[vdW-DF-cx] LaB6 (Pm-3m): C33 = 476 GPa, C44 = 88.5 GPa, C66 = 88.5 GPa [experiment: C44 90.1 GPa (single crystal, 300 K, sound velocity)]
[BLYP] CaZn2N2 (P-3m1): V/N = 13.1 Å^3/atom
[DFT-LDA] B6O (R-3m, no. 166): C33 = 479 GPa, C44 = 183 GPa, C66 = 240 GPa
[B3LYP] M-type hexaferrite BaFe12O19: net magnetic moment μ = 0.62 μB per atom [experiment: saturation moment per atom 0.625 μB (M-type hexagonal ferrite (magnetoplumbite), 0 K)]
[MS2] covellite CuS (P63/mmc) (remark: the same as without the splitting, since it is a metal in MS2): NAC-corrected ω_max at Γ = 458 cm-1
[BLYP] rock-salt PbSe: bulk modulus = 40 GPa [experiment: bulk modulus 54.1 GPa]
[RPBE] chalcopyrite ZnSiAs2: V/N = 22.8 Å^3/atom
[optB86b-vdW] C15 ZrCr2 (Fd-3m): bulk modulus = 188 GPa [experiment: bulk modulus 162 GPa (C15)]
[PBE+D3] Ce2O3 (P-3m1, no. 164): V/N = 15.1 Å^3/atom [experiment: Ce2O3 (P321): volume 15.80 Å³/atom (diffraction)]
[GGA-PBEsol] siderite (FeCO3) (R-3c): enthalpy of formation = -1.21 eV atom⁻¹ [experiment: formation enthalpy -740.57 kJ/mol (siderite, 298 K)]
[DD-r2SCANH with spin-orbit coupling] Sn2P2Se6 (P21/c, no. 14), after r2SCAN+rVV10 structural relaxation: calculated band gap Eg = 1.79 eV [experiment: band gap 1.73 eV (single crystal)]
[PBE0] eitelite Na2Mg(CO3)2: C33 = 98.7 GPa, C44 = 22.0 GPa, C66 = 65.7 GPa
[rev-vdW-DF2] TiAu2 (I4/mmm, no. 139): unit-cell edge length a = 3.440 Å, c = 8.549 Å [experiment: a = 3.419 Å]
[r²SCAN] K3Cr2P3S12 (P21/c, no. 14): cohesive energy = 3.66 eV atom⁻¹
[GGA-PBE] CuSCN (Pbca): calculated band gap Eg = 2.32 eV [experiment: CuSCN (phase not stated): band gap 3.4 eV (p-type)]
[PBE+D3] D024 HfPd3: enthalpy of formation = -0.88 eV atom⁻¹ [experiment: formation enthalpy -354 kJ/mol (powder, direct synthesis calorimetry)]